Computed values

| Crystal | Space group | System | Functional | Remark | Result | expt. |
|---|---|---|---|---|---|---|
| rock-salt aluminium nitride | - | - | CHGNet 0.3.0 (machine-learned potential) | - | isotropic shear modulus μ (Hill approximation) 135.7 GPa; E_Hill 336.6 GPa; second-order elastic constant C11 309.5 GPa; second-order elastic constant C12 168.8 GPa; second-order elastic constant C44 210.3 GPa; Poisson's ratio (Voigt–Reuss–Hill average) 0.240 | AlN (P63mc): shear modulus 135 GPa (isotropic average of measured elastic constants); AlN (hexagonal, P63mc): Poisson's ratio 0.25 (ceramic); AlN (phase not stated): Young's modulus 320 GPa (ceramic, density 3.0 g/cm3) |
| orthorhombic Co1 Pt1 Si2 | Pmc2_1 | - | PET-OMat-S (machine-learned potential) | - | isotropic shear modulus μ (Hill approximation) 82.73 GPa; E_Hill 215.6 GPa | - |
| zinc-blende GeC | F-43m | - | DFT-PBEsol | - | isotropic shear modulus μ (Hill approximation) 151.5 GPa; E_Hill 357.1 GPa; total-energy difference E − E_P3m1 -0.47 meV per atom; Poisson's ratio (Voigt–Reuss–Hill average) 0.178; theoretical Vickers hardness (Hv, empirical model) 22.87 GPa | - |
| rhombohedral Bi2 Fe1 O6 Ru1 | R3 | - | PET-OMat-S (machine-learned potential) | - | isotropic shear modulus μ (Hill approximation) 33.05 GPa; E_Hill 89.63 GPa; second-order elastic constant C11 186.8 GPa; second-order elastic constant C12 127.1 GPa; second-order elastic constant C13 70.60 GPa; second-order elastic constant C33 104.3 GPa | - |
| tetragonal GaPO4 (gallium(III) phosphate) | I-4 | with the lattice vectors of AlPO4 | MACE-MPA-0 (machine-learned potential) | - | isotropic shear modulus μ (Hill approximation) 20.41 GPa; E_Hill 47.54 GPa; second-order elastic constant C11 60.91 GPa; second-order elastic constant C12 -12.77 GPa; second-order elastic constant C13 17.64 GPa; second-order elastic constant C33 51.04 GPa | - |
| Na2BiSbO4 | P1 | - | MACE-MPA-0+D3(BJ) (machine-learned potential) | - | isotropic shear modulus μ (Hill approximation) 26.53 GPa; E_Hill 67.15 GPa; highest phonon frequency at q = 0 for the cell used in the calculation 601.7 cm^-1; energy relative to the C2 ordering with 100% unlike pairs 7.228 meV per atom; Poisson's ratio (Voigt–Reuss–Hill average) 0.266; longitudinal wave velocity of the polycrystalline aggregate 3.714 km s⁻¹ | - |
| orthorhombic Co1 Ir1 Si2 | Pmn2_1 | - | SevenNet-0 (machine-learned potential) | - | isotropic shear modulus μ (Hill approximation) 51.45 GPa; E_Hill 140.4 GPa; Poisson's ratio (Voigt–Reuss–Hill average) 0.364; longitudinal wave velocity of the polycrystalline aggregate 4.980 km s⁻¹; polycrystalline transverse sound velocity 2.301 km s⁻¹; Debye characteristic temperature from elastic data 327.1 K | - |
| tetragonal NbAs (niobium monoarsenide) | I4_1md | with the lattice vectors of NbP | DFT-PBE | doubtful | isotropic shear modulus μ (Hill approximation) 86.45 GPa; E_Hill 232.4 GPa; second-order elastic constant C11 371.8 GPa; second-order elastic constant C12 236.7 GPa; second-order elastic constant C13 199.4 GPa; second-order elastic constant C33 274.3 GPa | - |
| cubic Si3N4 (trisilicon tetranitride) | Fd-3m | with the lattice vectors of Ge3N4 | DFT-PBEsol | - | isotropic shear modulus μ (Hill approximation) 161.2 GPa; E_Hill 338.7 GPa; second-order elastic constant C11 255.3 GPa; second-order elastic constant C12 60.61 GPa; second-order elastic constant C44 226.1 GPa | unstrained Si3N4 (phase not stated): shear modulus 119.1 GPa (ceramic, 298 K, hot-pressed), Young's modulus 310 GPa (bulk ball) |
| tetragonal ordered Mg0.5Hg0.25Zn0.25O | P4mm | - | SevenNet-l3i5 (machine-learned potential) | - | isotropic shear modulus μ (Hill approximation) 33.25 GPa; E_Hill 90.71 GPa; second-order elastic constant C11 234.6 GPa; second-order elastic constant C12 57.38 GPa; second-order elastic constant C13 81.85 GPa; second-order elastic constant C33 124.2 GPa | - |
| wurtzite gallium monophosphide | - | - | GFN1-xTB (tight binding) | - | isotropic shear modulus μ (Hill approximation) 39.14 GPa; E_Hill 98.77 GPa; total-energy difference E − E_Pa-3 -162.0 meV per atom; Poisson's ratio (Voigt–Reuss–Hill average) 0.262; theoretical Vickers hardness (Hv, empirical model) 5.910 GPa; longitudinal wave velocity of the polycrystalline aggregate 5.717 km s⁻¹ | GaP (F-43m): shear modulus 55.3 GPa (isotropic average of measured elastic constants), Young's modulus 142 GPa, Poisson's ratio 0.31 (single crystal), longitudinal speed of sound 6.3 km/s; GaP (zincblende, F-43m): Vickers hardness 960 kgf/mm² (single crystal, microhardness, square-based pyramid) |
| monoclinic La1 O7 Si2 Y1 | C2 | - | MACE-MPA-0 (machine-learned potential) | - | isotropic shear modulus μ (Hill approximation) 46.72 GPa; E_Hill 124.1 GPa; Poisson's ratio (Voigt–Reuss–Hill average) 0.329; longitudinal wave velocity of the polycrystalline aggregate 6.567 km s⁻¹; polycrystalline transverse sound velocity 3.319 km s⁻¹; Debye characteristic temperature from elastic data 458.6 K | - |